Simulation summary

When Mn on Mg's site in Mg2GaSbN4 (space group Pmn21) is calculated with the study of a defect (r²SCAN, against HSE06's band edges), the formation energy of the defect with the Fermi level at mid-gap, under growth conditions that favour it is 1.52 eV.
When Sc6GaSi2 (space group Immm) is calculated with r²SCAN, the B_0 is 81 GPa.
When ScRhO3 (space group Pnma) is calculated with r²SCAN, the D_calc is 6.27 g/cm³, the ΔE vs. competing phases is 22 meV/atom and the cohesive energy of the solid is 5.95 eV per atom.
When ZrFe2Si2 (space group I4/mmm) is calculated with r²SCAN, the largest local moment is 2.56 μB, the μ_0M is 0.00 T, the magnitude of the spin polarisation P at the Fermi energy is 0.00 % and the ferromagnetic stabilization energy relative to the lowest competing magnetic order is -14 meV per magnetic atom.
We ran r²SCAN on a (10-11)-oriented surface of Sc5Te3 (space group P63/mcm) and found that its surface energy is 0.77 J/m2.
We ran r²SCAN on ZrTaN3 (space group Ibca) and found that its G-modulus is 125 GPa and its Young's modulus (Y) is 321 GPa.
We ran r²SCAN on lanthanum calcium oxyborate (space group Cm) and found that its ε_s is 11.5. Experiment gives it a static permittivity of 9.87 (along a, free permittivity ε11).
We ran GGA-PBEsol on La24Al7MoO48 (space group Cm) and found that its formation energy from the elements is -3.33 eV per atom.